α-nickel(II) sulfide by PET-OMAD-S (machine-learned potential) => volume per atom 12.7 Å^3/atom; vs observed: volume 13.71 Å³/atom (300 K, diffraction)
CsAcSe2 [P6_3/mmc, no. 194], (11-20) in-plane biaxial strain of +1.6% by optB86b-vdW => volume per atom 38.6 Å^3/atom
Rb2PtF4Cl2 [I4/mmm], on the lattice of Cs2PtF4Cl2 by DFT-PBEsol => lowest optical phonon frequency at Γ (imaginary shown as negative) -67.65 cm^-1, ⟨ε∞⟩ 2.569, static refractive index n(0) averaged over directions 1.603, optical anisotropy Δn (ne − no) 0.160
CaCu4In [F-43m, no. 216], -0.75% uniaxial deformation along [001] by HSE03 => lowest optical phonon frequency at Γ (imaginary shown as negative) 99.30 cm^-1
Ti4RhPd [P4/mmm, no. 123] by DFT-r2SCAN => volume per atom 15.6 Å^3/atom
InAl2NSb2 [Cm] by DFT-PBEsol => electronic density of states near the Fermi level (within about 0.2 eV) 0.251 states/eV per atom
CaMgVI6 [P312], -1% biaxial strain in the (0001) plane by HSE06+D3 => volume per atom 36.5 Å^3/atom
C15 ZrCo2 [Fd-3m, no. 227], -0.8% uniaxial deformation along [001] by DFT-PBEsol => phonon-induced electrical resistivity parallel to the basal plane at 300 K 41.65 micro-ohm cm, phonon-limited electrical resistivity ρc at 300 K 42.18 micro-ohm cm, electron-phonon coupling strength λ 0.515, electronic mean free path ℓ at 300 K 2.238 nm